Calculated properties

- shandite-type Pd₃Tl₂S₂: r²SCAN total magnetic moment per atom 0.00 μB/atom
- BaAuAs(101̄2) surface in No. 194: r²SCAN adsorption energy of the undissociated N₂ molecule with the r²SCAN meta-GGA -0.15 eV
- Er₆InGa₂ in No. 71: r²SCAN G 42 GPa, elastic modulus (E) 101 GPa
- Ba₈Sr₇CaBi₈In₈O₄₈(21̄0) surface in No. 1: r²SCAN (remark: may be polar) γ_surf 1.19 J m-2
- α-lead orthovanadate: r²SCAN computed VBM–CBM gap 3.17 eV
- Nd₅GeS₄ in No. 87: r²SCAN+rVV10 G 50 GPa, elastic modulus (E) 126 GPa
- PdCr7N16 in P-6m2: r²SCAN formation energy from the elements -0.10 eV/atom
- TiVIr₂ in No. 63: r²SCAN formation energy from the elements -0.81 eV/atom
- 1T-platinum ditelluride: vdW-DF3-opt2 formation energy from the elements -0.38 eV/atom [experimental value: formation enthalpy -14 kcal/mol (298 K)]
- 4H-SiC in P63mc, Ta on Si's site: r²SCAN, against HSE06's band edges donor ionization energy 0.80 eV, deepest defect level measured from the nearest band edge 0.80 eV
- ZrMn₄Al₈ in No. 139, double counting: fixed, kelvin: 600, wavelength: 633: r²SCAN+DMFT at 600 K with a fixed double counting band gap in the paramagnetic state (DMFT optics) 0.0 eV, reflectance at a wavelength of 633 nm from dynamical mean-field theory 51 %, ratio of DMFT to DFT optical spectral weight up to 0.5 eV 104 %
- spinel Er₂MgSe₄(100) surface: HSE06, as a correction to r²SCAN+rVV10 (remark: 4f levels left out) IP (HSE06) 5.94 eV, EA (HSE06) 3.76 eV
- ZrZn(310) surface in No. 221: r²SCAN work function 3.80 eV
- Er(OH)Se in No. 11: DD-RSH-CAM (remark: 4f levels left out) computed Eg (DD-RSH-CAM) 3.63 eV
- Ga₅GeSb₃Te in No. 1: r²SCAN+rVV10 G 34 GPa, elastic modulus (E) 85 GPa
- Y6Bi5Te in C2/m, (131) surface: r²SCAN+rVV10 γ_surf 0.66 J m-2
- zircon-type ScPO4 in I41/amd, interstitial Be: the study of a defect (r²SCAN, against HSE06's band edges) defect formation energy (DFE) with EF at the center of the band gap, under defect-favoring growth conditions 1.60 eV, formation energy of the interstitial with the Fermi level at midgap, referenced to the pure element -0.62 eV
- zinc manganite (ZnMn₂O₄) in No. 141: HSE volume per atom 10.8 Å^3/atom [experimental value: volume 10.80 Å³/atom (diffraction)]
- Fe₆CoGa in No. 123: r²SCAN formation energy from the elements -0.10 eV/atom
- Ca3Pt2Ga in Fd-3m: r²SCAN total magnetic moment per atom 0.09 μB/atom
- ZnPd₃P₁₆F₄₈ in No. 216: r²SCAN+rVV10 (remark: the magnetic order is undecided) total magnetic moment per atom 0.03 μB/atom
- CsSmSiS₄ in No. 19, Cl in an interstitial position (Clᵢ): r²SCAN+rVV10 (remark: 4f moments left out) binding energy (BE) of one additional Cl atom -0.23 eV, volume occupied by a single inserted Cl atom 39.9 Å^3, Δμ_tot of the cell upon incorporation of a single Cl atom 1 Bohr magnetons
- ZrSi₂O₆ in No. 15: r²SCAN+rVV10 total magnetic moment per atom 0.00 μB/atom
- K4V2O7 in C2/m: r²SCAN formation energy from the elements -2.47 eV/atom
- ZrTiW4 in F-43m: r²SCAN G 94 GPa, elastic modulus (E) 247 GPa
- C6H4B2O4 in Pbca, N on O's site: the study of a defect (r²SCAN+rVV10, against HSE06's band edges) defect formation energy (DFE) with EF at the center of the band gap, under defect-favoring growth conditions 0.07 eV
- MnRuGe in No. 189: r²SCAN total magnetic moment per atom 1.39 μB/atom
- CuAlTe2 in I-42d, Bi on Te's site: the study of a defect (r²SCAN, against HSE06's band edges) defect formation energy (DFE) with EF at the center of the band gap, under defect-favoring growth conditions 1.18 eV
- ordered Mg₁.₅Cd₀.₅Au₃ in No. 11: r²SCAN volume per atom 17.7 Å^3/atom
- ordered Hg₀.₈Cd₀.₂S in No. 156: HSE computed Eg^dir 0.66 eV, computed fundamental gap including spin–orbit effects 0.63 eV
- full-Heusler Ru₂TaGa: r²SCAN+rVV10 theoretical density 13.03 g/cm3, crystal binding energy relative to isolated atoms 6.81 eV/atom, N(EF) 0.017 per eV per atom
- Ca₃Al₂P₄ in No. 15: r²SCAN+rVV10 theoretical density 2.50 g/cm3, energy above the convex hull of competing phases -35 meV atom⁻¹, crystal binding energy relative to isolated atoms 4.35 eV/atom [experimental value: density 2.474 g/cm³ (monoclinic, 200 K, calculated from X-ray cell)]